First-principles data

CdBaAsF (space group No. 129) / DFT-PBE / calculated smallest direct gap: 1.099 eV
ZrS2 (space group No. 29) / DFT-PBEsol / volume: 19.4 Å³ per atom
In2PAs (space group No. 115), biaxially strained by +0.75% in the (001) plane / DFT (LDA) / volume: 26.4 Å³ per atom
TaNb2W4Al (space group P4/mmm), +3.6% biaxial strain in the (110) plane, other dimensions held / DFT (LDA) / density of states within about 0.2 eV of the Fermi level: 0.953 states/eV per atom
TaCrN2 (space group P-6m2), on the lattice of TaVN2 / DFT-PBE / density of states within about 0.2 eV of the Fermi level: 0.630 states/eV per atom / mean Fermi velocity: 1.885 10⁵ m/s / spin polarisation near the Fermi level: 74.80 % / largest spin moment on one atom: 0.845 μB
Cu / DFT (LDA) / volume: 10.8 Å³ per atom [experimental value: volume = 11.49 Å³/atom (180 K, diffraction)]
NiAsS3 (space group No. 12), same cell size and shape as NiPS3 / r2SCAN+rVV10 / density of states within about 0.2 eV of the Fermi level: 0.776 states/eV per atom
IrNi3Si8 (space group Cmmm) / GFN1-xTB (tight binding) / lowest optical phonon at the zone centre (negative if imaginary): -101.1 cm⁻¹